Simulation summary

Task: estimate the PBEsol result for Ag2AlCu (P3m1).
Answer: density of states within about 0.2 eV of the Fermi energy 0.202 states/eV per atom

Q: What does LDA (VWN) give for GdIn2Lu (Fm-3m)?
A: The theoretical energy band gap is 0.0 eV.

In the lab, MgO2Zn (alloy, P63mc) shows a band gap of 4.5 eV (film).
Task: estimate the revPBE+D3(BJ) result for MgO2Zn (Ima2) (uniaxial [010] strain of +2.25%).
Answer: theoretical smallest valence-to-conduction band gap at the same k-point 1.990 eV

Q: What does PET-OMAD-S (machine-learned potential) give for HfN3NbZr (P3m1) (uniaxial [0001] strain of +4.5%)?
A: The E_strain is 15.40 meV atom⁻¹ and the σ (uniaxial, tension positive) is 9.190 GPa.